Tb4FeCr3O12 (P-1, #2) by hybrid DFT (HSE06) (remark: 4f levels left out) => calculated band gap 3.15 eV
GeSe (P2<sub>1</sub>/m, No. 11) by optB86b-vdW => calculated band gap 0.16 eV; vs observed: GeSe (orthorhombic, Pnma): band gap = 1.16 eV
Ti<sub>3</sub>GeN<sub>2</sub> (P6<sub>3</sub>/mmc, No. 194) by DFT (r2SCAN) => calculated band gap 0.00 eV
Mn<sub>5</sub>SiO<sub>12</sub> (Cmmm, No. 65) by r2SCAN+U => calculated band gap 0.80 eV
Ba2SrPbTe4 (Pmma) by hybrid DFT (HSE06) => calculated band gap 2.21 eV
TcScC<sub>2</sub> (P6<sub>3</sub>/mmc, No. 194) by DFT (r2SCAN) => calculated band gap 0.00 eV
X2-Y<sub>2</sub>SiO<sub>5</sub> (C2/c, No. 15) by hybrid DFT (HSE06) => calculated band gap 6.51 eV; vs observed: optical gap = 6.69 eV (8 K)
Nb<sub>2</sub>SnO<sub>6</sub> (C2/c, No. 15) by hybrid DFT (HSE06) => calculated band gap 2.49 eV; vs observed: optical gap = 2.3 eV (powder, diffuse reflectance)
SnCaSr<sub>2</sub>BaSeS<sub>4</sub> (Cmc2<sub>1</sub>, No. 36) by r2SCAN+rVV10 => calculated band gap 1.03 eV
Ti<sub>4</sub>Li<sub>2</sub>C<sub>5</sub> (P-3m1, No. 164) by DFT-PBEsol => calculated band gap 0.00 eV
Mg<sub>2</sub>Ga<sub>2</sub>C<sub>5</sub>N<sub>10</sub> (P-1, No. 2) by r2SCANh => calculated band gap 3.99 eV
Pb4Te3S (R-3m) by hybrid DFT (HSE06) => calculated band gap 0.98 eV
AlGaTeO<sub>6</sub> (P-42<sub>1</sub>m, No. 113) by hybrid DFT (HSE06) => calculated band gap 3.77 eV
CoZn<sub>3</sub>Te<sub>4</sub> (P-43m, No. 215) by hybrid DFT (HSE06) => calculated band gap 2.13 eV
RaNaH<sub>3</sub> (Imma, No. 74) by hybrid DFT (HSE06) => calculated band gap 3.24 eV
AuHgMgLuS<sub>4</sub> (P2/m, No. 10) by HSEsol => calculated band gap 2.36 eV
LiSiON (Pca21) by DFT (r2SCAN) => calculated band gap 6.16 eV
Al<sub>6</sub>RbCsGe<sub>2</sub>Sb<sub>4</sub> (Pmn2<sub>1</sub>, No. 31) by hybrid DFT (HSE06) => calculated band gap 1.25 eV
double perovskite InCs<sub>2</sub>SbCl<sub>6</sub> by rev-vdW-DF2 => calculated band gap 0.53 eV
Zn<sub>7</sub>Hg<sub>5</sub>S<sub>12</sub> (P2<sub>1</sub>, No. 4) by r2SCANh => calculated band gap 1.89 eV
LaMg2VN4 (P3121) by DD-RSH-CAM with spin-orbit coupling => calculated band gap 4.07 eV
IrSbS3 (Pnma) by HSE06+D3 => calculated band gap 1.04 eV
Ti<sub>3</sub>Sm<sub>4</sub>O<sub>12</sub> (R-3, No. 148) by hybrid DFT (HSE06) (remark: 4f levels left out) => calculated band gap 4.52 eV
VCoO<sub>4</sub> (Cmcm, No. 63) by r2SCAN+rVV10 => calculated band gap 1.08 eV